Computed values

PBE0 predicts that a neutral aluminum-on-gallium antisite defect in rhombohedral ordered Ga0.5Al0.5Sb in No. 160 (28-atom supercell) has a calculated widest gap near the Fermi level of 1.893 eV and a calculated gap between filled and empty levels of 1.893 eV.
PBE predicts that tetragonal Pb4SnS5 (lead tin sulfide) in No. 139 has a calculated band gap of 0.17 eV. Measurements on Pb0.8Sn0.2S (alloy, Pnma) find a band gap of 1.22 eV (295 K, diffuse reflectance).
rSCAN predicts that Hf5ZrN4 in Pm has a calculated band gap of 0.00 eV.
revPBE gives orthorhombic TiGeSi in No. 44 a density of states within about 0.4 eV of the Fermi level of 0.550 states/eV per atom.